Compound  Space group  Functional  E_f [eV per atom]  expt.
ZnPd4Ba2As3  P-4m2  r2SCAN meta-GGA  -0.8  -
AlCsPo2  C2/c  r²SCAN+rVV10  -0.8  -
Mg2SbN  R-3m  r2SCAN meta-GGA  -0.7  -
Ir5RuV6  P2/m  r2SCAN meta-GGA  -0.5  -
CrCe3Na3O8  R-3m  r²SCAN+U  -2.8  -
Sc3HfZr4  Pmn21  r2SCAN meta-GGA  0.0  -
potassium hexafluoroplatinate (K2PtF6)  P-3m1  r2SCAN meta-GGA  -2.4  formation enthalpy -2055 kJ/mol (at 298 K, by solution calorimetry)
GaAu2Ba2  C2/m  r2SCAN meta-GGA  -0.7  -